Computed values

Q: What does LDA give for rhombohedral MgMnC2O6 (space group #148) ((10-10) plane strained biaxially by -0.5%)?
A: The net spin moment is 0.50 μB per atom.

Q: What does HSEsol give for rhombohedral RbIrF6 (space group #166)?
A: The net spin moment is 0.25 μB per atom.

Q: What does HSEsol give for tetragonal MnSb2 (space group #140)?
A: The net spin moment is 1.25 μB per atom.

Task: estimate the LDA result for trigonal VInAsF6 (space group #143).
Answer: net spin moment 0.33 μB per atom

Task: estimate the r2SCAN result for orthorhombic ordered MgMnSi0.5Ge0.5 (space group #74) (remark: not the ground state).
Answer: net spin moment 1.11 μB per atom

Task: estimate the PBEsol+SOC result for rhombohedral CrSbF6 (space group #148) (with the lattice vectors of MoSbF6).
Answer: net spin moment 0.37 μB per atom

Task: estimate the r2SCAN result for tetragonal Cd3Mn2SeTe4 (space group #119) (with the lattice vectors of Cd3Zn2SeTe4).
Answer: net spin moment 1.00 μB per atom

Task: estimate the r2SCAN+SOC result for MnSn2 (space group I4/mcm).
Answer: net spin moment 1.17 μB per atom

Task: estimate the r2SCAN result for tetragonal Ti3RhMn2 (space group #123) (remark: doubtful).
Answer: net spin moment 0.10 μB per atom

Q: What does HISS give for rhombohedral SbCrO3 (space group #161) (remark: doubtful)?
A: The net spin moment is 0.00 μB per atom.

Task: estimate the optPBE-vdW result for orthorhombic Sr2MnO3 (space group #71).
Answer: net spin moment 0.57 μB per atom

Q: What does r2SCAN give for triclinic CuSnF6 (space group #2) (-4.5% [010] uniaxial strain)?
A: The net spin moment is 0.12 μB per atom.

Task: estimate the PBEsol result for B20 CrGe (space group #198).
Answer: net spin moment 0.37 μB per atom

Q: What does r2SCAN give for tetragonal SrIrFeGe2 (space group #119)?
A: The net spin moment is 0.52 μB per atom.

Task: estimate the r2SCAN+SOC result for L12 Ni3Fe (space group #221) ((001) plane strained biaxially by -1.2%).
Answer: net spin moment 1.31 μB per atom
In the lab, unstrained Ni3Fe (Pm-3m) shows a saturation moment per atom of 1.183 μB (magnetic induction).

Q: What does HSE12s give for NiPSe3 (space group C2/m) (+3.6% biaxial strain in the (001) plane, other dimensions held) (remark: not the ground state)?
A: The net spin moment is 0.40 μB per atom.